{"compound": "B₄Y", "space_group": "P4/mbm", "experiment": "bulk modulus = 185 GPa (powder, high-pressure X-ray diffraction)", "method": "r2SCAN", "K_0 [GPa]": 184}
{"compound": "CsF₇Sb₂", "space_group": "C2/c", "system": "(31-1)-oriented surface", "method": "r2SCAN+rVV10", "E_surf [J/m^2]": 0.3}
{"compound": "Ba₂PtSn₆", "space_group": "P-3m1", "method": "r2SCAN", "surface energy weighted by Wulff facet area fractions [J/m^2]": 0.43, "percentage area of the main crystallographic form in the equilibrium habit [%]": 45, "flatness of the equilibrium crystal shape": 1, "elongation of the equilibrium morphology": 1.61, "Wulff shape sphericity Ψ": 0.93, "E_f of a 5 nm nanoparticle [eV per atom]": -0.476}
{"compound": "Ba₃BiNaO₆", "space_group": "R-3c", "method": "r2SCAN", "mass density [g/cc]": 6.45, "energy relative to competing phases [meV/atom]": -104, "E_coh per atom [eV per atom]": 4.69}